First-principles data

Formula; Space group; System; Theory; Remark; Result; experiment
rhombohedral FrK2Ag3Sb2; R-3m, No. 166; cell parameters taken from FrRb2Ag3Sb2; DFT (PBEsol); -; "modulus of rigidity (Hill average) 9.64 GPa; E_Hill 24.06 GPa; elastic constant C11 26.98 GPa; elastic constant C12 8.24 GPa; elastic constant C13 11.42 GPa"; -
TiAl3-type TaPd3; -; -; hybrid DFT (HSE06); -; computed electronic band gap 0.00 eV; -
perovskite SrFeO3; -; (001) in-plane biaxial strain of +1%; hybrid DFT (HSE06); -; "D(E) averaged from about 0.2 eV below to about 0.2 eV above E_F 0.068 states/eV per atom; spin polarisation of the electronic states near the Fermi level 100 %; largest local spin magnetic moment μ_spin 3.697 μB"; unstrained SrFeO3 (cubic perovskite, Pm-3m): ordered moment 2.7 μB (for Fe, 77 K, stoichiometric, helical order)
InAl2B2As5; P1; P1 order with 63% unlike pairs; MACE-MPA-0 (machine-learned potential); -; "modulus of rigidity (Hill average) 30.67 GPa; E_Hill 80.24 GPa; highest Γ-point phonon frequency of the simulation cell 427.6 1/cm; energy difference ΔE with respect to the Cm arrangement having 37% dissimilar-atom pairs -11.87 meV per atom; Poisson's ratio (Voigt–Reuss–Hill average) 0.308; empirically estimated Vickers hardness 4.631 GPa"; -
BaIrIn2; Cmcm; at 2 GPa; DFT (r2SCAN); -; computed electronic band gap 0.00 eV; -
MgCo4In3; P4/mmm; -; MACE-MPA-0 (machine-learned potential); -; "elastic constant C44 87.49 GPa; Poisson's ratio (Voigt–Reuss–Hill average) 0.286; longitudinal sound velocity v_l (polycrystalline) 4.759 km/s; S-wave velocity of the polycrystalline material 2.607 km/s; Θ_D (elastic) 351.4 K"; -
tetragonal Hf4Fe3Zn; P4/mmm, No. 123; -; mBEEF; doubtful: it includes the strain energy of another functional's geometry; E_form -0.30 eV atom⁻¹; -
hexagonal Hf3Ti3CoSeS; P-6, No. 174; (0001) in-plane biaxial strain of -1.6%; hybrid DFT (HSE06); -; computed electronic band gap 0.00 eV; -
Mn2Ga3; P-3m1; -; DFT (PBEsol); -; E_form -0.10 eV atom⁻¹; -
tetragonal WRh3; I4/mmm, No. 139; -; PET-MAD-S 1.6 (machine-learned potential); -; incompressibility 251 GPa; -
monoclinic Sn2S3Se; Pm, No. 6; -; r2SCAN+D3(BJ); -; V/N 24.1 A^3/atom; -
CuAlTe2; R3m; -; MACE-MPA-0 (machine-learned potential); -; "elastic constant C44 14.45 GPa; Poisson's ratio (Voigt–Reuss–Hill average) 0.332; longitudinal sound velocity v_l (polycrystalline) 3.725 km/s; S-wave velocity of the polycrystalline material 1.870 km/s; Θ_D (elastic) 205.1 K"; CuAlTe2 (chalcopyrite, I-42d): Debye temperature 303 K
hexagonal ZrO; -; 10 GPa; DFT (r2SCAN); -; computed electronic band gap 0.00 eV; -
monoclinic Co2Pt2Ni7; C2/m, No. 12; -; EAM (force field); -; V/N 11.4 A^3/atom; -
BeMg6Te7; R3; -; PET-OMAD-S (machine-learned potential); -; "modulus of rigidity (Hill average) 13.59 GPa; E_Hill 36.37 GPa; elastic constant C11 58.50 GPa; elastic constant C12 28.34 GPa; elastic constant C13 25.07 GPa; elastic constant C33 63.14 GPa"; -
tetragonal Zn5SeTe4; I-4m2, No. 119; -; SevenNet-l3i5 (machine-learned potential); -; incompressibility 48 GPa; -
Ba2C2Br; C2/c; on the lattice of Ba2C2I; DFT (r2SCAN); -; "avg. NN distance r_NN 2.335 Å; avg. NN distance at the Br site (6 neighbors) 3.607 Å"; -
monoclinic Cd4HgO5; C2/m, No. 12; (001) in-plane biaxial strain of +3.6%; SevenNet-0 (machine-learned potential); -; "strain energy per atom 12.07 meV per atom; direction-averaged in-plane stress σ_ip (positive for tension) 3.112 GPa"; -
triclinic C2H6N10S2; P-1, No. 2; -; HSE06+D3(BJ); -; lowest Γ-point phonon frequency excluding acoustic modes (imaginary reported as negative) 91.50 1/cm; -
orthorhombic Cs2RbTaS2Se2; Cmm2, No. 35; -; PET-OMat-S (machine-learned potential); -; V/N 39.4 A^3/atom; -
triclinic C14H8Fe2N6O4S4; P-1, No. 2; 2 GPa; rVV10; -; "hole effective mass (harmonic mean over directions) 2.432 m₀; largest local spin magnetic moment μ_spin 1.016 μB"; -
orthorhombic AuPd3; Cmmm, No. 65; -; optB88-vdW; -; V/N 16.1 A^3/atom; -
rhombohedral YSc2In2N5; R3m, No. 160; +2.25% [0001] uniaxial strain; DFT (r2SCAN); -; average transverse strain -0.413 %; -
VCo7; P-6m2; -; DFT (PBEsol); doubtful; "elastic constant C13 133.4 GPa; elastic constant C33 476.0 GPa; elastic constant C44 113.6 GPa; largest local spin magnetic moment μ_spin 1.489 μB; Poisson's ratio (Voigt–Reuss–Hill average) 0.283; longitudinal sound velocity v_l (polycrystalline) 6.680 km/s"; -
21R-SiC; R3m; at 8 GPa; DFT (PBEsol); -; V/N 10.0 A^3/atom; SiC (P3m1) at ambient pressure: volume 10.33 Å³/atom (diffraction)
rhombohedral Co3Sn4; R-3m, No. 166; -; hybrid DFT (HSE06); -; computed electronic band gap 0.00 eV; -
trigonal NiRe2O8; P-3, No. 147; magnetic moments in a 120° spiral; rev-vdW-DF2; -; computed electronic band gap 1.44 eV; -
monoclinic Y6ScGaN8; P2/m, No. 10; (001) in-plane biaxial strain of -3%; DFT (PBEsol); -; V/N 12.8 A^3/atom; -
rhombohedral K4BeAsP; R3m, No. 160; -; DFT (PBEsol); doubtful; hole effective mass (harmonic mean over directions) 2.435 m₀; -
hexagonal Mn6NiBi2; P-62m, No. 189; (10-10) in-plane biaxial strain of -1%; rev-vdW-DF2; doubtful; net magnetic moment μ 0.03 μB/atom; -
In5Al3P4Sb4; R3m; on the lattice of In5Al3As4Sb4; HSE03; -; computed electronic band gap 0.00 eV; -
trigonal W5MoN6; P3m1, No. 156; under biaxial strain of +2% in the (0001) plane, other dimensions fixed; DFT (r2SCAN); -; computed electronic band gap 0.00 eV; -